First-principles data

- Pb2GeSi [C2/m]: DFT (PBE) average nearest-neighbor distance at the 4-coordinate Pb site 3.247 angstrom
- InGaNSb [P3m1], -2% (0001) biaxial strain: LAK average DOS within approximately ±0.2 eV of the Fermi level 0.197 states/eV per atom
- selenium [P3_121]: r²SCAN+rVV10 (remark: doubtful: it relaxed to a cell whose proportions differ from the given one's by over 8%) V/N 26.8 Å^3/atom; vs measured: volume = 26.10 Å³/atom (diffraction)
- FeNiB2 [Amm2]: DFT (PBE) formation energy -0.33 eV/atom
- CdCr2Te4 [Fd-3m]: DFT (PBEsol) elastic stiffness c44 23.87 GPa, maximum spin magnetic moment on a single atom 2.938 Bohr magnetons
- KLiMn3O6 [C2]: r²SCAN+rVV10 (remark: doubtful: it includes the strain energy of another functional's geometry) formation energy -2.06 eV/atom
- BiSb5Te9, freestanding sheet, uniaxial strain εxx = +1%, x ∥ shortest lattice vector: HSE06@PBE ionization potential (IP) 5.28 eV
- Al4SbAs3 [P-43m], +0.75% (001) biaxial strain: GFN1-xTB (tight binding) V/N 22.7 Å^3/atom
- beta-tin [I4_1/amd]: DFT (PBE) V/N 28.4 Å^3/atom; vs measured: volume = 27.05 Å³/atom (diffraction)
- Al5P2As3 [Imm2]: DFT (PBEsol) hole eff. mass (directional harmonic avg.) 0.311 m_0
- WMo2C3 [P-6m2], +2% strain applied along the [1-100] axis: PET-MAD-S 1.6 (machine-learned potential) total energy per atom referenced to zero strain 6.062 meV per atom, axial stress under uniaxial loading (tensile positive) 9.486 GPa
- WMoS2Se2 [Pm], +4.5% strain applied along the [100] axis: PBE+D3(BJ) maximum first-shell bond length around tungsten 2.559 angstrom, average Poisson strain -0.941 %
- Sb2SeTe2, sheet, +3% biaxial strain in its plane: DFT (PBE) total energy per atom referenced to zero strain 13.77 meV per atom, mean in-plane 2D stress (positive = tensile) 2.101 N/m
- Ag5SbS4 [Cmc21], -2% biaxial strain in the (010) plane: DFT (PBEsol) calculated lowest direct bandgap 0.575 eV; vs measured: unstrained Ag5SbS4 (stephanite, Cmc21): band gap = 1.62 eV (powder, diffuse reflectance spectroscopy)
- In2Ga2AlP5 [R3m]: DFT (PBE) hole eff. mass (directional harmonic avg.) 0.198 m_0
- InGaSe2 [R3m], -2.4% biaxial strain in the (0001) plane, other dimensions held: PBE0@PBE calculated energy band gap 1.88 eV